Computed values

Nb3B4 (space group Immm), +3.6% uniaxial strain along [100]
functional: r2SCAN meta-GGA
mean atomic volume: 10.7 Å3/atom
observed: unstrained Nb3B4 (Immm): volume = 10.97 Å³/atom (diffraction)

rhombohedral PdNi2Si4 (space group R-3m, No. 166)
functional: GGA-PBEsol
mean atomic volume: 13.5 Å3/atom

orthorhombic CdZn4S2Se3 (space group Imm2, No. 44), (100) biaxial strain, ε = -3%
functional: TM
calculated band gap: 1.39 eV

cubic Cr4AgZnSe8 (space group F-43m, No. 216)
functional: DFT-LDA
magnetization M: 0.79 Bohr magnetons per atom